When Ba3Sr3Se2Te4 in C2 is calculated with DD-PBE0, the computed VBM–CBM gap is 2.85 eV.
When Ca2PdInN in P4/mmm is calculated with mBEEF, the computed VBM–CBM gap is 0.00 eV.
When Zn3Te2Cl2 in I213 is calculated with r2SCAN meta-GGA, the direction-averaged hole mass mh (harmonic mean) is 1.668 m_e.
We ran RPA@r2SCAN on W3Ru in Immm and found that its E_form is 0.16 eV per atom.
We ran HSEsol on MoNi2 in Fd-3m (on the lattice of NbNi2) and found that its density of states within about 0.2 eV of the Fermi energy is 0.469 states/eV per atom, its spin polarisation of the electronic states near the Fermi level is -11.66 % and its largest local spin magnetic moment μ_spin is 0.904 Bohr magnetons.
When Pd2AgSn2 in P-3m1 is calculated with r2SCAN meta-GGA, the ρλ along the c-axis is 16.52 10⁻¹⁶ Ω m².
When Ca2Cd3Se4Te in Cm (+1.5% uniaxial strain along [100]) is calculated with HSE06 hybrid DFT, the cell parameter a is 13.31 Å, the unit cell dimension b is 5.869 Å, the c-axis length is 9.301 Å, the calculated density is 5.568 g/cm3, the ⟨dNN⟩ is 2.829 Å and the minimum first-shell distance around Cd is 2.726 Å.
When boron monoselenide in P63mc is calculated with rev-vdW-DF2, the density of states within about 0.2 eV of the Fermi energy is 0.370 states/eV per atom, the Fermi-surface average of vF is 6.253 10⁵ m/s and the total energy with respect to the R-3m structure is 871.5 meV per atom.
We ran HSE06+D3 on β-gallium(II) selenide in P63/mmc (-1.5% uniaxial strain along [1-100]) and found that its volume per atom is 24.9 A^3/atom. As measured, unstrained GaSe (P63/mmc) has a volume of 24.24 Å³/atom (diffraction).
When In2Ga2PSb3 in R3m is calculated with sX-LDA, the computed VBM–CBM gap is 0.00 eV.
When zinc-blende Si0.5Ge0.5 in F-43m (+2.4% biaxial strain in the (111) plane) is calculated with GFN1-xTB (tight binding), the strain energy is 12.21 meV per atom and the average in-plane stress (σxx + σyy)/2 (tensile > 0) is 3.369 GPa.
We ran DFT (PBEsol) on Nb2Co in I4/mcm (+3% biaxial strain in the (110) plane) and found that its computed VBM–CBM gap is 0.00 eV.
When V2Al5Zn in Cmmm is calculated with r2SCAN meta-GGA, the polycrystalline transverse sound velocity is 4.872 km/s and the Debye temperature (elastic) is 657.6 K.
When LuScCu2O2Te2 in P4mm (on the lattice of LuScCu2O2Se2) is calculated with HSE06 hybrid DFT, the ⟨dNN⟩ is 2.337 Å and the average of the 4 shortest interatomic distances from the Te site is 2.568 Å.
We ran r2SCAN meta-GGA on Al3AsSb2 in P3m1 and found that its computed VBM–CBM gap is 0.83 eV.
When TaMoN2 in P-6 is calculated with PET-OMat-S (machine-learned potential), the Voigt–Reuss–Hill shear modulus is 122.9 GPa, the Young's modulus (Voigt–Reuss–Hill average) is 327.2 GPa, the elastic stiffness coefficient c11 is 456.8 GPa, the elastic stiffness coefficient c12 is 281.4 GPa, the elastic stiffness coefficient c13 is 203.8 GPa and the elastic stiffness coefficient c33 is 621.2 GPa.
When SrZnCdF6 in P312 is calculated with r2SCAN meta-GGA, the highest Γ-point phonon frequency of the simulation cell is 430.7 1/cm and the SrZn2F6–SrCd2F6 mixing energy (P-31m endmembers as reference) is 6.523 meV per atom.
We ran PET-OMat-S (machine-learned potential) on TaV2N3 in R32 and found that its Voigt–Reuss–Hill shear modulus is 227.8 GPa, its Young's modulus (Voigt–Reuss–Hill average) is 558.5 GPa, its elastic stiffness coefficient c11 is 631.2 GPa, its elastic stiffness coefficient c12 is 189.7 GPa, its elastic stiffness coefficient c13 is 154.5 GPa and its elastic stiffness coefficient c33 is 804.8 GPa.
We ran DFT (PBEsol) on NaLuO2 in P63/mmc (at 6 GPa) and found that its volume per atom is 12.4 A^3/atom.
We ran r2SCAN+D3(BJ) on PtCl3I in C2/m (+2.4% biaxial strain in the (001) plane, other dimensions held) and found that its computed minimum direct band gap is 0.674 eV.
We ran DFT (PBEsol) on BTO in C2221 and found that its average high-frequency dielectric constant is 5.822 and its static refractive index n(0) averaged over directions is 2.413. In the lab, BaTiO3 (P4mm) shows an electronic permittivity of 5.76 (approximate, square of visible refractive index 2.4) and a refractive index of 2.365 (at 546 nm).
We ran AM05 on ScMgAu2 in P4/mmm (remark: without LO-TO splitting) and found that its highest Γ-point phonon frequency is 268 1/cm.
We ran DFT (PBEsol) on GaB2Sb3 in P3m1 and found that its Debye temperature (elastic) is 327.5 K.
When In3PAsSb in Cm is calculated with SOGGA, the E_form is -0.07 eV per atom.